When ordered Sn0.8Ge0.2Se0.2Te0.8 [#160] (under biaxial strain of +2.4% in the (0001) plane) is calculated with GGA-PBEsol, the ε⊥ (normal to the (0001) plane) is -2.628 %.
When hcp Mg (at p = 8 GPa) is calculated with r²SCAN, the unit-cell edge length a is 3.020 Å, the cell length c is 4.894 Å, the crystallographic density Dx is 2.088 g/cm3, the average distance from each atom to its closest neighbor is 3.005 Å, the shortest Mg–neighbor distance in the first coordination shell is 3.005 Å and the largest Mg–ligand distance in the first coordination shell is 3.020 Å. In the lab, Mg (P63/mmc) at ambient pressure shows a density of 1.738 g/cm³ (near STP). In the lab, Mg (hcp, P63/mmc) at ambient pressure shows a = 3.2, c = 5.2 Å (298 K).
We ran PBE+D3(BJ) on 1T-NbTe2 [#164] (under biaxial strain of +3% in the (0001) plane) and found that its unit-cell edge length a is 3.743 Å, its cell length c is 6.453 Å, its crystallographic density Dx is 7.382 g/cm3, its average distance from each atom to its closest neighbor is 2.807 Å, its shortest Nb–neighbor distance in the first coordination shell is 2.807 Å and its largest Nb–ligand distance in the first coordination shell is 2.807 Å. As measured, NbTe2 (P-3m1) has a = 3.66 Å (nanostructure). As measured, unstrained NbTe2 (C2/m) has a density of 7.6 g/cm³.
We ran PBE+SOC on a two-dimensional structure of ordered W0.5Mo0.5Se2 (in-plane strain: +0.5%, biaxial) and found that its electron affinity (EA) is 3.71 eV.
When Y2ScGaAlN5 [#8] ([100] axis strained by +1.5%, remaining dimensions unchanged) is calculated with PET-OMAD-S (machine-learned potential), the strain energy per atom is 2.571 meV per atom and the uniaxial normal stress (compression negative) is 4.710 GPa.
When TaVC2 [#123] (in the unit cell of TaNbC2) is calculated with GGA-PBE, the elastic modulus C13 is 94.91 GPa, the elastic modulus C33 is 435.6 GPa, the elastic modulus C44 is 154.3 GPa, the Poisson's ratio (Hill) is 0.193, the polycrystalline P-wave velocity is 6.740 km/s and the aggregate shear-wave velocity VS is 4.157 km/s.
When HfZr2O6 [#5] ([001] axis strained by -3%, remaining dimensions unchanged) is calculated with HSE06@PBE, the computed minimum direct energy gap is 6.239 eV.
We ran HSE on Ge2BiSbTe5 [#1] (P1 configuration, 67% heteroatomic pairs) (remark: doubtful: the k-points may have missed a band edge, or a crossing of bands) and found that its computed E_gap is 0.38 eV.
When InGa4AlN6 [#146] is calculated with r2SCAN+D4, the hole effective mass (harmonic mean over directions) is 0.485 m₀.
We ran GGA-PBE on BaNbAsO6 [#149] and found that its crystallographic density Dx is 4.903 g/cm3, its average distance from each atom to its closest neighbor is 1.986 Å, its unit-cell edge length a is 5.223 Å, its cell length c is 5.750 Å and its ⟨dNN⟩ (Ba site, 6-fold coordination) is 2.722 Å.
We ran GGA-PBE on RuCoNiSi6 [#107] and found that its D(E) averaged from about 0.2 eV below to about 0.2 eV above EF is 0.376 states/eV per atom.
When a two-dimensional structure of ordered W0.5Mo0.5S2 (in-plane strain: +2%, biaxial) is calculated with PET-OMat-S (machine-learned potential), the lowest ω_opt(Γ) (< 0 if imaginary) is 138.2 cm-1.
When CoFe3 [#123] (under biaxial strain of -1.5% in the (001) plane) is calculated with EAM (force field), the mean atomic volume is 11.4 Å³ per atom.
When half-Heusler YPtBi ([111] axis strained by +2%, remaining dimensions unchanged) is calculated with HSEsol, the computed E_gap is 0.00 eV.
We ran MACE-MPA-0+D3(BJ) (machine-learned potential) on ordered CuIn0.5Ga0.5O2 [#164] and found that its formation energy from the elements is -1.33 eV/atom.
When Ti2NbPt [Fm-3m] is calculated with PET-OMat-S (machine-learned potential) (remark: without LO-TO splitting), the highest Γ-point phonon frequency is 241 cm-1.
When soda niter (NaNO3) (under biaxial strain of +0.75% in the (0001) plane) is calculated with GGA-PBEsol, the ε⊥ (normal to the (0001) plane) is -0.813 %.
We ran PET-OMat-S (machine-learned potential) on ordered Ta0.5Nb0.5N [#6] ([100] axis strained uniaxially by -1%) and found that its mean atomic volume is 11.6 Å³ per atom.
When TaNbO5 [P21/m] (-3.6% uniaxial strain along [010]) is calculated with HSE06@PBE, the computed E_gap is 4.21 eV.
When GeSi5C5Sn [#146] is calculated with RPBE, the hole effective mass (harmonic mean over directions) is 0.581 m₀.
When InN [#194] is calculated with GGA-PBE, the G_Hill is 33.11 GPa, the Hill Young's modulus EH is 92.41 GPa, the energy relative to wurtzite is 376.1 meV per atom and the Poisson's ratio (Hill) is 0.396.
We ran PET-OMAD-S (machine-learned potential) on Lu2ScIn9 [#164] and found that its mean atomic volume is 22.8 Å³ per atom.
We ran GGA-PBE on Ga3ScO6 [#146] (in the unit cell of Ga3AlO6) and found that its computed E_gap is 4.21 eV.
When HgSnSiO [R3m] is calculated with SevenNet-l3i5 (machine-learned potential) (remark: without LO-TO splitting), the highest Γ-point phonon frequency is 547 cm-1.
We ran SevenNet-l3i5 (machine-learned potential) on HgCuAl2O4 [#187] and found that its K0 is 134 GPa.
When matlockite (PbFCl) [#129] (under biaxial strain of -1.5% in the (001) plane) is calculated with DFT-LDA (remark: doubtful), the hole effective mass (harmonic mean over directions) is 1.757 m₀.
When antiperovskite Cr3PtN (under biaxial strain of +3.6% in the (111) plane) is calculated with GGA-PBEsol (remark: doubtful), the mean atomic volume is 11.4 Å³ per atom.
We ran CHGNet 0.3.0 (machine-learned potential) on CaGa2P2 [P63/mmc] and found that its mean atomic volume is 21.2 Å³ per atom.
We ran GGA-PBE on ordered Hf0.5Ti0.5C [#123] and found that its mean atomic volume is 11.5 Å³ per atom.
We ran GGA-PBE on Cu2Al3 [#166] (remark: doubtful: it includes the strain energy of another functional's geometry) and found that its formation energy from the elements is -0.10 eV/atom.
When ordered Ge0.5Si0.5O2 [#82] is calculated with r²SCAN, the electron effective mass is 0.54 m₀.
We ran PBE+D3(BJ) on BaZrTe6 [#38] and found that its unit-cell edge length a is 4.298 Å, its b lattice parameter is 4.316 Å, its cell length c is 26.04 Å, its crystallographic density Dx is 6.834 g/cm3, its average distance from each atom to its closest neighbor is 3.080 Å and its shortest Zr–neighbor distance in the first coordination shell is 2.929 Å.